Calculated properties

When the (0001) face of β-trisilicon tetranitride (7.3 Å thick) is calculated with PBEsol, the ionization energy is 5.81 eV.
We ran PBE+D3(BJ) on a sheet of Bi2In2As3Br3 (space group Cm) (1 layer) (remark: doubtful) and found that its ionization energy is 5.32 eV.
When a 2D sheet of Bi2PbTe4 is calculated with PBE, the ionization energy is 5.41 eV.
We ran vdW-DF-cx on a 2D sheet of monoclinic MoS3SeW (space group Pm, #6) (1-layer slab) (remark: doubtful) and found that its ionization energy is 5.94 eV.
We ran PBEsol on the (001) surface of MgC2 (space group I4/mmm) (8.4 Å film) and found that its ionization energy is 6.71 eV.
When the (11-20) face of trigonal Al2InN3 (space group P3m1, #156) (4.9 Å thick) is calculated with PBE, the ionization energy is 4.98 eV.
When the (110) surface of GaP (F-43m) is measured, the ionisation energy is 6.01 eV ((110) face). We ran PBE on the (110) surface of zinc-blende GaP (space group F-43m) (7.7 Å film) and found that its ionization energy is 5.33 eV.
When the (100) face of monoclinic GeN2OSi (space group P21, #4) (19.3 Å thick) is calculated with HSE06@PBE, the ionization energy is 7.77 eV.
When the (110) face of thortveitite-type indium digermanate (space group C2/m, #12) (10.6 Å thick) is calculated with PBEsol, the ionization energy is 7.23 eV.
When a 2D sheet of ordered GaTe0.5Se0.5 is calculated with HSEsol (remark: doubtful), the ionization energy is 5.71 eV.
When the (11-20) face of rhombohedral BiNaSSe (space group R3m, #160) (6.1 Å thick) is calculated with PBE, the ionization energy is 4.62 eV.
When the (11-20) face of trigonal BaHfS3 (barium hafnium sulfide) (space group P3m1, #156) (4.4 Å thick) is calculated with PBE, the ionization energy is 5.39 eV.
When the (100) surface of Ga2Al3As5 (space group Imm2) (8.1 Å film) is calculated with PBE0@PBE, the ionization energy is 5.96 eV.
We ran BLYP on the (10-10) face of hexagonal diamond elemental silicon (space group P63/mmc, #194) (hydrogen-terminated film, 6.6 Å thick) and found that its ionization energy is 4.56 eV.
When a 2D sheet of orthorhombic BN (boron nitride) (space group Fmm2, #42) (4-layer-thick film) is calculated with HSE06@PBE, the ionization energy is 6.50 eV.
We ran HSE06@PBE on the (010) face of orthorhombic HfO8Sn3 (space group Cmmm, #65) (10.3 Å thick) and found that its ionization energy is 8.51 eV.
When the (10-10) surface of Sr2MgH6 (space group P-3m1) (18.7 Å film) is calculated with r2SCAN+D4, the ionization energy is 3.02 eV.
Measurements on CuInSe2 (I-42d) find an ionisation energy of 5.65 eV (single crystal, (011) face, photoelectron spectroscopy). When the (110) surface of chalcopyrite CuInSe2 (space group I-42d) (8.2 Å film) is calculated with PBE+D3, the ionization energy is 4.97 eV.
We ran PBE+D3 on the (11-20) face of trigonal Al3AsP2 (space group P3m1, #156) (9.8 Å thick) and found that its ionization energy is 5.37 eV.
When a sheet of As2Te3 (space group C2/m) (1 layer) is calculated with LDA, the ionization energy is 4.97 eV.
We ran PBE+D3 on a (10-10)-oriented film of ZnTe (zinc telluride) (t ≈ 11 Å, outermost Te atoms replaced with Se) and found that its ionization energy is 5.39 eV.
When the (010) surface of GeSiO4 (space group Cmmm) (12.3 Å film) is calculated with PBE, the ionization energy is 7.96 eV.
When the (100) surface of InGa2As3 (space group Imm2) (10.2 Å film) is calculated with HSEsol, the ionization energy is 5.31 eV.
We ran PBE on the (100) face of monoclinic GeSi2 (space group C2/m, #12) (hydrogen-terminated film, 11.8 Å thick) and found that its ionization energy is 4.59 eV.
We ran PBE+D3 on the (101) face of tetragonal CuLiS (space group P42/mmc, #131) (12.7 Å thick) and found that its ionization energy is 3.48 eV.
When a 2D sheet of rhombohedral Br6SnZn (space group R3, #146) (2-layer-thick film) is calculated with PBE+D3, the ionization energy is 7.22 eV.
When a (100)-oriented film of AlGaO3 (thickness: approx. 12 Å, indexing: ordered cell) is calculated with r2SCAN, the ionization energy is 7.17 eV.
We ran PBE+D3(BJ) on the (11-20) face of trigonal BLiSe2 (space group P3m1, #156) (7.0 Å thick) and found that its ionization energy is 4.75 eV.
We ran BLYP on the (10-10) face of 4H-carborundum (space group P63mc, #186) (hydrogen-terminated film, 8.0 Å thick) and found that its ionization energy is 4.90 eV.
When a sheet of Sn3GeN2Br2 is calculated with PBE (remark: doubtful), the ionization energy is 5.42 eV.
We ran HSE06 on the (110) face of tetragonal PbSnTe2 (space group P4/mmm, #123) (12.7 Å thick) and found that its ionization energy is 4.47 eV.
When a sheet of SnGeS2 (space group Pmc21) (3 layers) is calculated with LDA (remark: doubtful), the ionization energy is 3.85 eV.